When NaInTe2 (I4/mcm) is measured, the volume is 31.53 Å³/atom (diffraction).
Task: estimate the vdW-DF3-opt2 result for NaInTe2 in I4/mcm.
Answer: mean atomic volume 31 Å^3/atom

In experiments on SrS (Fm-3m), the volume is 27.26 Å³/atom (diffraction).
Task: estimate the LAK result for NaCl-type strontium monosulfide.
Answer: mean atomic volume 28 Å^3/atom

In experiments on SmPd2Al3 (P6/mmm), the volume is 17.76 Å³/atom (diffraction).
Q: What does HSE06+D3 give for SmPd2Al3 in P6/mmm, hexagonal?
A: The mean atomic volume is 17 Å^3/atom.

Q: What does SCAN give for La<sub>3</sub>Si<sub>2</sub> in P4/mbm?
A: The mean atomic volume is 28 Å^3/atom.

Experiment gives K2SiO3 (P21/c) a volume of 16.80 Å³/atom (diffraction).
Task: estimate the r2SCAN+D3 result for potassium metasilicate (K<sub>2</sub>SiO<sub>3</sub>) in P2<sub>1</sub>/c.
Answer: mean atomic volume 16 Å^3/atom

In the lab, NaYbS2 (R-3m) shows a volume of 22.07 Å³/atom (diffraction).
Q: What does PBE0 give for NaYbS<sub>2</sub> in R-3m?
A: The mean atomic volume is 22 Å^3/atom.

Task: estimate the B3LYP result for Heusler Pd<sub>2</sub>TiSn in Fm-3m.
Answer: mean atomic volume 17 Å^3/atom

In experiments on Er (P63/mmc), the volume is 30.64 Å³/atom (diffraction).
Q: What does vdW-DF3-opt2 give for Er in P63/mmc?
A: The mean atomic volume is 29 Å^3/atom.

In the lab, CuS (P63/mmc) shows a volume of 17.01 Å³/atom (diffraction).
Q: What does optB88-vdW give for covellite CuS in P63/mmc?
A: The mean atomic volume is 17 Å^3/atom.

Experiment gives Cr7C3 (Pnma) a volume of 9.63 Å³/atom (diffraction).
Q: What does DFT (PBEsol) give for orthorhombic heptachromium tricarbide?
A: The mean atomic volume is 9 Å^3/atom.

Experimentally, BaPd(IO3)4 (P1) has a volume of 16.60 Å³/atom (293 K, diffraction).
Task: estimate the r2SCANh result for BaPd(IO3)4 in P1.
Answer: mean atomic volume 17 Å^3/atom

Experiment gives BN (F-43m) a volume of 5.91 Å³/atom (diffraction).
Task: estimate the MS2 result for boron nitride (BN) in F-43m.
Answer: mean atomic volume 6 Å^3/atom

In the lab, Ti2O3 (R-3c) shows a volume of 10.44 Å³/atom (diffraction).
Q: What does rVV10 give for α-dititanium trioxide?
A: The mean atomic volume is 11 Å^3/atom.

When CaBi2 (Cmcm) is measured, the volume is 30.82 Å³/atom (diffraction).
Q: What does vdW-DF-cx give for CaBi<sub>2</sub> in Cmcm?
A: The mean atomic volume is 30 Å^3/atom.

Q: What does r2SCAN+rVV10 give for Heusler Ru2TiSn in Fm-3m?
A: The mean atomic volume is 15 Å^3/atom.

In the lab, GeSe (Pnma) shows a volume of 22.91 Å³/atom (diffraction).
Task: estimate the r2SCAN0 result for α-GeSe in Pnma.
Answer: mean atomic volume 25 Å^3/atom

Measurements on AuCl3 (P21/c) find a volume of 26.81 Å³/atom (diffraction).
Task: estimate the PBE+D3 result for auric chloride (AuCl<sub>3</sub>) in P2<sub>1</sub>/c.
Answer: mean atomic volume 27 Å^3/atom

Q: What does hybrid DFT (HSE06) give for LuNi in Pnma?
A: The mean atomic volume is 19 Å^3/atom.

Measurements on Cr2O3 (R-3c) find a volume of 9.66 Å³/atom (diffraction).
Task: estimate the r2SCAN+D4 result for alpha-chromium sesquioxide.
Answer: mean atomic volume 10 Å^3/atom

As measured, Li2WO3(TeO3) (P21/c) has a volume of 12.21 Å³/atom (293 K, diffraction).
Task: estimate the vdW-DF2 result for Li2WO3(TeO3) in P21/c.
Answer: mean atomic volume 13 Å^3/atom

When Sm (R-3m) is measured, the volume is 33.12 Å³/atom (diffraction).
Q: What does AM05 give for alpha-samarium metal in R-3m?
A: The mean atomic volume is 32 Å^3/atom.

When NiTiO3 (R-3) is measured, the volume is 10.11 Å³/atom (diffraction).
Task: estimate the HSEsol result for ilmenite NiTiO3 in R-3.
Answer: mean atomic volume 10 Å^3/atom

Q: What does rev-vdW-DF2 give for caesium hydroxide (CsOH) in Cmc2<sub>1</sub>?
A: The mean atomic volume is 18 Å^3/atom.

When Ca4GdO(BO3)3 (Cm) is measured, the volume is 12.49 Å³/atom (diffraction).
Q: What does B3LYP give for Ca4GdO(BO3)3 in Cm?
A: The mean atomic volume is 13 Å^3/atom.

Experiment gives Yb2Ti2O7 (Fd-3m) a volume of 11.68 Å³/atom (diffraction).
Task: estimate the optB86b-vdW result for Yb2Ti2O7 in Fd-3m.
Answer: mean atomic volume 12 Å^3/atom

As measured, HgF (I4/mmm) has a volume of 18.25 Å³/atom (diffraction).
Q: What does rVV10 give for dimercury difluoride (HgF) in I4/mmm?
A: The mean atomic volume is 19 Å^3/atom.

Q: What does revPBE+D3 give for zinc cobaltite (ZnCo<sub>2</sub>O<sub>4</sub>) in Fd-3m?
A: The mean atomic volume is 10 Å^3/atom.

Q: What does DFT (PBE) give for kagome Fe<sub>3</sub>Sn<sub>2</sub> in R-3m?
A: The mean atomic volume is 16 Å^3/atom.

In experiments on MgH2 (P42/mnm), the volume is 10.27 Å³/atom (diffraction).
Q: What does r2SCAN+D4 give for α-magnesium dihydride?
A: The mean atomic volume is 10 Å^3/atom.

Task: estimate the BLYP result for cubic double perovskite barium yttrium tantalate.
Answer: mean atomic volume 16 Å^3/atom

Measurements on SrCO3 (Pnma) find a volume of 12.84 Å³/atom (diffraction).
Task: estimate the vdW-DF-cx result for strontianite (strontium carbonate) in Pnma.
Answer: mean atomic volume 13 Å^3/atom

In the lab, Cd3P2 (Pn-3m) shows a volume of 22.25 Å³/atom (diffraction).
Q: What does hybrid DFT (HSE06) give for α-Cd3P2 in P42/nmc?
A: The mean atomic volume is 24 Å^3/atom.